DFT results

At the DFT (LDA) level, a (110) film of ZnSe (about 8 Å thick, with S for the outermost Se) shows a calculated minimum direct band gap of 1.860 eV.
Experimentally, bulk GaN (2H, P63mc) has a band gap of 3.39 eV (300 K). At the HSE06@PBE level, the (101̄0) surface plane of gallium(III) nitride (11.2 Å thick layer) shows a calculated minimum direct band gap of 2.669 eV.
According to hybrid DFT (HSE06), NbVO₅ (Cm, no. 8) has a calculated minimum direct band gap of 3.554 eV.
According to hybrid DFT (HSE06), Bi₂ScSbSe₂Te₄ (Pm, no. 6) has a calculated minimum direct band gap of 1.135 eV.
According to HSE06@PBE, Bi₂InSbS₆ (Cm, no. 8) has a calculated minimum direct band gap of 1.511 eV.
At the BLYP level, rock-salt magnesium sulphide shows a calculated minimum direct band gap of 3.462 eV.
When ZnO (P63mc) is measured, the band gap is 3.37 eV (300 K). At the DFT (PBE) level, rock-salt zinc(II) oxide (Fm3̄m, no. 225) shows a calculated minimum direct band gap of 1.888 eV.
According to HSE06@PBE, the (100) surface plane of RbTlO (P4/nmm, no. 129) (12.7 Å thick layer) has a calculated minimum direct band gap of 1.871 eV.
According to DFT (r2SCAN), the (100) surface plane of HfZrS₄ (I4̄m2, no. 119) (7.6 Å thick layer) has a calculated minimum direct band gap of 1.555 eV.
When bulk GeO2 (rutile, P42/mnm) is measured, the band gap is 4.68 eV (10 K, optical absorption). At the HSE06@PBE level, the (100) surface plane of α-cristobalite germanium oxide (P4₁2₁2, no. 92) (7.4 Å thick layer) shows a calculated minimum direct band gap of 4.581 eV.
Experimentally, Si (phase not stated) has a smallest direct gap of 3.4 eV (4 K). At the DFT (LDA) level, hexagonal diamond Si (P63/mmc) shows a calculated minimum direct band gap of 0.986 eV.
At the DFT (PBE) level, the (010) surface of Pb6SeS5 (C2/m) (12.8 Å film) shows a calculated minimum direct band gap of 1.149 eV.
At the DFT (LDA) level, ScInO3 (R-3) shows a calculated minimum direct band gap of 3.428 eV.
According to HSE03, the (010) surface plane of Sc₂TiSiO₇ (Cm, no. 8) (8.7 Å thick layer) has a calculated minimum direct band gap of 5.438 eV.
Experimentally, MgSe (F-43m) has a band gap of 4.05 eV (zinc blende, 300 K). According to PBEsol+D3, zinc-blende MgSe (F-43m) has a calculated minimum direct band gap of 2.429 eV.
At the HSE03 level, a 2D sheet of CaBiS₂F (P4/nmm, no. 129) (2-layer-thick film) shows a calculated minimum direct band gap of 0.805 eV.